Computed values

Calculations on Ga₂MgSi₂As₄ in C2/m, no. 12 (temperature: 300) with r2SCAN+rVV10 yield a phonon thermal conductivity along the c axis at 300 K from r2SCAN Boltzmann transport calculations of 6.84 W/mK. With DFT (r2SCAN), we obtain for the sodium zinc oxide NaZn₂O₂ in I4/mmm, no. 139 a formation energy of -1.0 eV per atom. With Meep, on r2SCAN, we obtain for the iron chromium tungsten nitride Fe₃Cr₃W₈N₁₆ in R3̄m, no. 166 (gap: HSE06, wavelength: 248, period: 100, width: 30, height: 150) an extinction ratio of the wire-grid polariser at a wavelength of 248 nm of 42.2 dB and a wire-grid transmission for the passed polarisation at 248 nm of 40 %. With DFT (r2SCAN), we obtain for the potassium tin telluride K₂SnTe₃ in Cmcm, no. 63 a magnetic moment per atom of 0.0 μB/atom. With DFT (r2SCAN), we obtain for the tantalum molybdenum silicide TaMo₂Si₆ in I4/mmm, no. 139 a formation energy of -0.4 eV per atom. With DFT (r2SCAN), we obtain for FeMgYSrO₆ in Pc, no. 7 a shear modulus of elasticity of 85 GPa and a Young's modulus E of 217 GPa. With DFT (r2SCAN), we obtain for silicon dioxide (SiO₂) in I4̄3m, no. 217 a B_0 of 20 GPa. As measured, SiO2 (rutile type, P42/mnm) has a bulk modulus of 306 GPa (single crystal, Brillouin scattering). With hybrid DFT (HSE06), we obtain for WHfRbCsB₂O₉ in Cc, no. 9 a theoretical energy band gap of 5.7 eV. Calculations on Al₅Pd₂AgO₁₀H₂ in R3̄m, no. 166 with DFT (r2SCAN) yield a visible light transmittance of a film 200 nm thick of 14 %, a R at 555 nm of 13 % and a polarised reflectance contrast ΔR at 555 nm of 6 points. With r2SCAN+rVV10, for the best-conducting or the mean polarisation, we obtain for the lead yttrium manganese telluride PbYMn₂Te₈ in P4mm, no. 99 (wavelength: 633, thickness: 10) a lowest plasmon resonance energy (max-conductivity or avg. polarization) of 2.03 eV. With hybrid DFT (HSE06), we obtain for Bi2HfTiO7 in Imma a formation energy of -2.3 eV per atom. With DFT (r2SCAN), we obtain for the (211) facet of B2 AlIr in Pm3̄m, no. 221 a workfunction of 4.9 eV. With DFT (r2SCAN), we obtain for MoSb2O6 in Aea2 a formation energy of -1.7 eV per atom. With DFT (r2SCAN), we obtain for the gallium nitride Ga₅N₄ in P3m1, no. 156 a formation energy of -0.5 eV per atom. Calculations on Nd₃K₂Te₂Se₂S in R3m, no. 160 with r2SCAN+rVV10 yield a transparency bandwidth above the lowest plasmon energy of 0.67 eV, a hyperbolic bandwidth of 0.62 eV, a chroma C* of 25, a L* value of 48, a color coordinate a* of 24 and a yellowness (b*) of -7. With DFT (r2SCAN), we obtain for BaSr3In5Ga3Ge15 in R3 a theoretical energy band gap of 0.7 eV.